GeH (space group P63mc) | HSE06 | computed least direct gap 1.78 eV | density 2.95 g/cm³ | energy above competing phases 90 meV/atom
Bi2S2ICl (space group Pmm2) | HSE06+D3 | computed least direct gap 2.05 eV | density 5.96 g/cm³ | energy above competing phases 78 meV/atom
HOF (space group P212121) | HSE06+D3 | computed least direct gap 6.37 eV | density 1.80 g/cm³
ZrSe2 (space group R-3m) | HSE06+D3 | computed least direct gap 1.75 eV | density 5.61 g/cm³ | energy above competing phases 19 meV/atom; vs experiment: ZrSe2 (P-3m1): smallest direct gap 1.61 eV, density 5.47 g/cm³
RhAsSe (space group P213) | r²SCAN | computed least direct gap 1.52 eV
cubic K2SiH6 | HSE06 | computed least direct gap 3.57 eV
K2LiAlH3F3 (space group R-3m) | HSE06 | computed least direct gap 4.79 eV
Ca2CuPS (space group P63/mmc) | HSE06 | computed least direct gap 2.16 eV
CdZrF6 (space group Fm-3m) | HSE06 | computed least direct gap 8.60 eV
Cs3NbO4 (space group I-43m) | PBEsol | computed least direct gap 4.28 eV
AcCdSnH (space group P3m1) | HSE06 | computed least direct gap 1.18 eV
Rb2O2 (space group Immm) | HSE06 | computed least direct gap 3.56 eV